DFT results

At the DFT (LDA) level, rhombohedral diantimony tritelluride (ε_[1$\bar{1}$00] = -0.8%, uniaxial) (remark: without LO-TO splitting) shows a highest optical phonon frequency at Γ of 168 1/cm. In experiments on unstrained Sb2Te3 (R-3m), the highest zone-centre phonon is 166.4 cm⁻¹ (Raman).

According to DFT (r2SCAN), rhombohedral Ga$_5$N$_2$As$_3$ [R3m, No. 160] (at 3 GPa) (remark: without LO-TO splitting) has a highest optical phonon frequency at Γ of 636 1/cm.